Computed values

## Zn2HgP6F6 [C2/m]
r2SCAN results
computed band gap: 0.99 eV

## RbLiAg2Se2 [C2/m]
evGW0@r2SCAN results
computed band gap: 3.73 eV

## ScGe3O6H3 [R3m], at 6 GPa
GLLB-SC results
computed band gap: 3.20 eV

## C<sub>8</sub>H<sub>9</sub>NSe [No. 2]
HISS results
computed band gap: 3.39 eV

## IrTi<sub>3</sub> [No. 123]
PBEsol results
computed band gap: 0.00 eV
observed: IrTi3 (Pm-3n): band gap 0 eV (a metal, no gap)

## Mg<sub>2</sub>SeS [No. 115], uniaxial ε_[100] = -3%, ε<sub>⊥</sub> = 0
mBEEF results
computed band gap: 3.91 eV

## YbNaO<sub>2</sub> [No. 166]
SCAN+rVV10 results
remark: 4f levels left out
computed band gap: 4.80 eV
observed: band gap 4.5 eV (optical absorption)

## GeF<sub>4</sub> [No. 217]
HSE06+D3 results
computed band gap: 8.16 eV

## HgZn<sub>3</sub>Pb<sub>2</sub>Te<sub>6</sub> [No. 12]
r2SCAN results
computed band gap: 0.00 eV

## SrPd2Si2 [P4/nmm], +3.38% shear strain between [001] and [110]
HSE06 results
computed band gap: 0.00 eV

## SnMnGe [No. 107], ++−− spin pattern
PBEsol results
computed band gap: 0.00 eV

## Cu<sub>3</sub>AsS<sub>4</sub> [No. 215], +2% (111) biaxial strain, out-of-plane dimension fixed
r2SCAN results
computed band gap: 0.00 eV
observed: unstrained Cu3AsS4 (Pmn21): band gap 1.24 eV

## FeSi-type CrGe, moments aligned in the same direction
HSE06 results
computed band gap: 0.00 eV

## coesite (SiO<sub>2</sub>) [No. 15], +1.6% (010) biaxial strain, out-of-plane dimension fixed
DSH results
computed band gap: 9.97 eV
observed: unstrained SiO2 (hexagonal, P3121): band gap 8.9 eV (direct)

## MnCoGe [P63/mmc]
HSE06 results
computed band gap: 0.00 eV

## CH<sub>3</sub>Cl<sub>3</sub>Sn [No. 62], +2.4% [001]/[010] shear strain
r2SCANh results
computed band gap: 5.03 eV

## Sn<sub>2</sub>Pb<sub>3</sub>SeTe<sub>4</sub> [No. 44]
HSE06 results
computed band gap: 0.60 eV

## Zr<sub>27</sub>O<sub>49</sub> [No. 156], +1.6% (11-20) biaxial strain, out-of-plane dimension fixed
PBEsol results
remark: doubtful: this method may have relaxed the cell to another structure than the given one
computed band gap: 0.00 eV

## Cl [No. 64], at p = 3 GPa
r2SCAN+D3(BJ) results
computed band gap: 2.64 eV

## Co<sub>2</sub>UGe<sub>2</sub> [No. 139], +2.4% isotropic strain within the (001) plane
HSE06 results
computed band gap: 0.00 eV
observed: unstrained Co2UGe2 (LT, ThCr2Si2 type, I4/mmm): band gap 0 eV (a metal, no gap)

## SnGa<sub>4</sub>Sb<sub>2</sub>Te [No. 8]
PBEsol results
computed band gap: 0.00 eV

## C<sub>2</sub>H<sub>6</sub>N<sub>10</sub>O<sub>2</sub> [No. 2], at p = 4.5 GPa
evGW0@r2SCAN results
computed band gap: 5.70 eV

## Ni<sub>2</sub>LaMgP<sub>2</sub> [No. 164]
r2SCAN results
computed band gap: 0.00 eV

## CCl<sub>2</sub>F<sub>2</sub> [No. 43], at p = 3 GPa
r2SCAN+D3(BJ) results
computed band gap: 6.06 eV